DFT results

Within rev-vdW-DF2, Rb2WCl6 (Fm-3m, cubic) (constrained to the Rb2WBr6 lattice) is found to have a near-Fermi-level density of states (DOS, window half-width ≈ 0.2 eV) of 1.382 states/eV per atom.
Within DFT (PBEsol), C16 Zr2Ni (I4/mcm) (+3% biaxial strain in the (001) plane, other dimensions held) is found to have a near-Fermi-level density of states (DOS, window half-width ≈ 0.2 eV) of 1.234 states/eV per atom.
CeAg2Ga2 (I4/mmm) was studied in revPBE (remark: doubtful), where its near-Fermi-level density of states (DOS, window half-width ≈ 0.2 eV) equals 1.546 states/eV per atom and its spin polarization near the Fermi level equals 52.28 %.
CdZnSeTe (R3m, rhombohedral) was studied in DFT (PBE), where its near-Fermi-level density of states (DOS, window half-width ≈ 0.2 eV) equals 0.324 states/eV per atom and its ⟨v_F⟩ equals 5.322 10⁵ m/s.
Ba3CaP2O (P4/mmm, tetragonal) was studied in DFT (PBEsol), where its near-Fermi-level density of states (DOS, window half-width ≈ 0.2 eV) equals 0.211 states/eV per atom.
Ca2SbTaO6 (P4/mmm, tetragonal) was studied in DFT (PBE), where its near-Fermi-level density of states (DOS, window half-width ≈ 0.2 eV) equals 0.148 states/eV per atom.
ZnCdSe2 (P4mm, tetragonal) was studied in r2SCAN+rVV10, where its near-Fermi-level density of states (DOS, window half-width ≈ 0.2 eV) equals 0.320 states/eV per atom and its ⟨v_F⟩ equals 4.677 10⁵ m/s.
A sheet of NbS2 (-3% biaxial strain in its plane) was studied in DFT (PBEsol), where its near-Fermi-level density of states (DOS, window half-width ≈ 0.2 eV) equals 0.618 states/eV per atom, its strain energy per atom equals 23.63 meV/atom and its avg. in-plane σ_2D (tension > 0) equals -3.826 N/m.
Pt6GeSi2 (P-62m) (-1% uniaxial strain along [11-20]) was studied in DFT (PBEsol), where its near-Fermi-level density of states (DOS, window half-width ≈ 0.2 eV) equals 0.210 states/eV per atom, its strain energy per atom equals 0.266 meV/atom and its stress along the uniaxial loading direction (positive for tension) equals -0.611 GPa.
Sc2CoRuO6 (C2/m, monoclinic) was studied in DFT (LDA), where its near-Fermi-level density of states (DOS, window half-width ≈ 0.2 eV) equals 0.519 states/eV per atom, its spin polarization near the Fermi level equals -83.16 % and its largest local spin magnetic moment μ_spin equals 1.353 μ_B.
Within DFT (r2SCAN), Fe3AlSi (Pm-3m, cubic) (remark: doubtful) is found to have a near-Fermi-level density of states (DOS, window half-width ≈ 0.2 eV) of 0.443 states/eV per atom and a spin polarization near the Fermi level of -31.14 %.
A15 V3Si (Pm-3n) was studied in DFT (LDA), where its near-Fermi-level density of states (DOS, window half-width ≈ 0.2 eV) equals 1.548 states/eV per atom.
YGa2InN4 (I-4m2, tetragonal) (constrained to the YSc2InN4 lattice) was studied in DFT (PBEsol) (remark: doubtful), where its near-Fermi-level density of states (DOS, window half-width ≈ 0.2 eV) equals 0.034 states/eV per atom.
HfN (F-43m, cubic) (+2.4% equibiaxial strain in (001)) was studied in PW91, where its near-Fermi-level density of states (DOS, window half-width ≈ 0.2 eV) equals 0.339 states/eV per atom, its ⟨v_F⟩ equals 7.188 10⁵ m/s, its strain energy per atom equals 15.42 meV/atom and its mean in-plane normal stress in the tension-positive convention equals 6.832 GPa.
Within LAK, PdSb (Fm-3m, cubic) is found to have a near-Fermi-level density of states (DOS, window half-width ≈ 0.2 eV) of 0.545 states/eV per atom, a ⟨v_F⟩ of 10.64 10⁵ m/s and an energy per atom referenced to the P63/mmc structure of 198.6 meV/atom.
Within revPBE, MgSnAs2 (R3m, rhombohedral) (+1.5% uniaxial deformation along [11-20]) (remark: doubtful) is found to have a near-Fermi-level density of states (DOS, window half-width ≈ 0.2 eV) of 0.058 states/eV per atom.
Fe7Co (Im-3m, cubic) was studied in DFT (r2SCAN), where its near-Fermi-level density of states (DOS, window half-width ≈ 0.2 eV) equals 0.672 states/eV per atom, its spin polarization near the Fermi level equals -63.19 % and its largest local spin magnetic moment μ_spin equals 2.735 μ_B.
CaCo2P2 (I4/mmm) was studied in revPBE, where its near-Fermi-level density of states (DOS, window half-width ≈ 0.2 eV) equals 0.533 states/eV per atom, its spin polarization near the Fermi level equals 30.59 % and its largest local spin magnetic moment μ_spin equals 0.549 μ_B. In the lab, it shows an ordered moment of 0.32 μB (collapsed tetragonal, powder, for Co, neutron diffraction).
Within DFT (PBEsol), Ca2Zr2Se3Te3 (Amm2) is found to have a near-Fermi-level density of states (DOS, window half-width ≈ 0.2 eV) of 0.193 states/eV per atom.
CdIn2SnO6 (P-6m2, hexagonal) was studied in DFT (PBEsol), where its near-Fermi-level density of states (DOS, window half-width ≈ 0.2 eV) equals 0.098 states/eV per atom.
Ti2Sn (P63/mmc, hexagonal) was studied in DFT (PBEsol) (remark: doubtful), where its near-Fermi-level density of states (DOS, window half-width ≈ 0.2 eV) equals 0.557 states/eV per atom.
ZrTiSe4 (P-4m2, tetragonal) (external pressure of 2 GPa) was studied in DFT (PBEsol) (remark: doubtful), where its near-Fermi-level density of states (DOS, window half-width ≈ 0.2 eV) equals 0.137 states/eV per atom.
A sheet of HfNbSe4 (uniaxially strained in-plane by +1%, normal to a shortest lattice vector, remaining dimensions unchanged) was studied in WC (remark: doubtful), where its near-Fermi-level density of states (DOS, window half-width ≈ 0.2 eV) equals 0.438 states/eV per atom.
A15 Mo3Ga (+2.25% equibiaxial strain in (001)) was studied in DFT (PBE), where its near-Fermi-level density of states (DOS, window half-width ≈ 0.2 eV) equals 0.484 states/eV per atom, its strain energy per atom equals 21.07 meV/atom and its mean in-plane normal stress in the tension-positive convention equals 9.486 GPa.
Sr2Ag2AsPb (P-6m2, hexagonal) was studied in DFT (PBEsol), where its near-Fermi-level density of states (DOS, window half-width ≈ 0.2 eV) equals 0.428 states/eV per atom.
ZnB4Ge (Pmmm, orthorhombic) (external pressure of 9 GPa) was studied in DFT (r2SCAN), where its near-Fermi-level density of states (DOS, window half-width ≈ 0.2 eV) equals 0.174 states/eV per atom.
Within DFT (r2SCAN), Ni3In2S2 (R-3m, rhombohedral) (+3% uniaxial deformation along [0001]) is found to have a near-Fermi-level density of states (DOS, window half-width ≈ 0.2 eV) of 0.451 states/eV per atom.
LaH3 (Fm-3m, cubic) was studied in DFT (PBEsol) (remark: doubtful), where its near-Fermi-level density of states (DOS, window half-width ≈ 0.2 eV) equals 0.037 states/eV per atom.
Within DFT (PBE), TaTiRe2 (P2/m, monoclinic) (-1.5% biaxial strain parallel to (001), zero out-of-plane strain) is found to have a near-Fermi-level density of states (DOS, window half-width ≈ 0.2 eV) of 0.494 states/eV per atom, a strain energy per atom of 14.02 meV/atom and a mean in-plane normal stress in the tension-positive convention of -9.554 GPa.
NbNBr (Pmn21, orthorhombic) (+1.5% uniaxial deformation along [100]) was studied in DFT (LDA), where its near-Fermi-level density of states (DOS, window half-width ≈ 0.2 eV) equals 0.468 states/eV per atom.
Within DFT (PBEsol), a sheet of GeIn2S2Te2 is found to have a near-Fermi-level density of states (DOS, window half-width ≈ 0.2 eV) of 0.231 states/eV per atom.
Within DFT (LDA), 1T-NbTe2 (P-3m1, trigonal) (-1.5% equibiaxial strain in (0001)) is found to have a near-Fermi-level density of states (DOS, window half-width ≈ 0.2 eV) of 0.675 states/eV per atom and a ⟨v_F⟩ of 4.589 10⁵ m/s.